First-principles data

Compound & Space group & System & lab value & Theory & Remark & Result \\
\hline
HfCo2Sn & P42/mmc & spins alternating (100) planes & - & r2SCAN & - & calculated band gap E_g 0.0 eV \\
Sc2Ir3In2 & R3m, no. 160 & - & - & optB88-vdW & doubtful: it includes the strain energy of another functional's geometry & ΔE_f -0.6 eV atom⁻¹ \\
Mn2Fe5Co & Imm2, no. 44 & - & - & MACE-MPA-0 (machine-learned potential) & - & polycrystalline shear modulus in the Voigt-Reuss-Hill approximation 64.81 GPa; E_Hill 162.7 GPa; VRH Poisson's ratio 0.255; longitudinal wave velocity of the polycrystalline aggregate 4.804 km/s; polycrystalline shear wave velocity 2.756 km/s; Debye temperature (elastic) 411.1 K \\
Mg4Pd6SnPb & C2/m, no. 12 & - & - & PET-OMat-S (machine-learned potential) & - & V/N 17 Å3/atom \\
V3Re2Al & P4/mmm, no. 123 & - & - & optB88-vdW & - & magnetic moment per atom 0.2 μ_B/atom \\
C10H6P4O4 & Fmmm, no. 69 & - & - & rVV10 & - & V/N 14 Å3/atom \\
MgCdZn2O4 & Pm, no. 6 & - & - & WC & - & hole conductivity effective mass (directional harmonic mean) 0.521 m0 \\
BI3 & P6_3/m, no. 176 & 4 GPa & BI3 (P63/m) at ambient pressure: volume = 38.48 Å³/atom (diffraction) & HSE06+D3 & - & V/N 31 Å3/atom \\
CoPtNiSi3 & Pmm2, no. 25 & uniaxially strained by -3.6% along [100], zero transverse strain & - & PBEsol & - & calculated band gap E_g 0.0 eV \\
Sn7Ge4C & P3m1, no. 156 & - & - & MS2 & - & calculated band gap E_g 0.0 eV \\
Si2CN4 & Aea2 & -4.5% biaxial strain in the (010) plane & - & LDA & - & calculated minimum direct energy gap 4.177 eV \\
TiTa3B4 & Pmm2, no. 25 & +1.2% axial strain in the [001] direction & - & r2SCAN & - & maximum distance from Ta to its first-shell neighbors 2.634 Å; mean transverse strain ε_trans -0.234 % \\